Calculated properties

According to LDA, YPt4In (space group F-43m) (compare: mixture) has a volume in the local-density approximation of 17.49 Å3/atom and a formation energy in the local density approximation of -0.817 eV per atom. At the LDA level, tetragonal zirconium oxysulfide (space group #129) (compare: structure) shows a volume in the local-density approximation of 13.15 Å3/atom and a formation energy in the local density approximation of -2.811 eV per atom. When ZrOS (P213) is measured, the volume is 15.40 Å³/atom (diffraction). According to LDA, tetragonal AlPO4 (aluminum phosphate) (space group #87) (compare: structure) has a volume in the local-density approximation of 12.61 Å3/atom and a formation energy in the local density approximation of -2.685 eV per atom. In experiments on AlPO4 (P3121), the volume is 12.86 Å³/atom (diffraction). In experiments on AlPO4 (P3221), the formation enthalpy is -1734 kJ/mol (298.15 K, HF solution calorimetry of Juza et al.). According to LDA, tetragonal Au2CoFe (space group #123) (compare: mixture) has a volume in the local-density approximation of 13.70 Å3/atom, a formation energy in the local density approximation of 0.275 eV per atom and a largest magnetic moment on any atom from DFT-LDA of 2.86 Bohr magnetons.